Ni(BF$_{4}$)F (No. 15) | r²SCAN+U | mean atomic volume: 12 Å³/atom
Sr$_{3}$Ge$_{2}$P$_{4}$ (No. 14) | r²SCAN+rVV10 | mean atomic volume: 25 Å³/atom [experimental value: volume = 25.29 Å³/atom (diffraction)]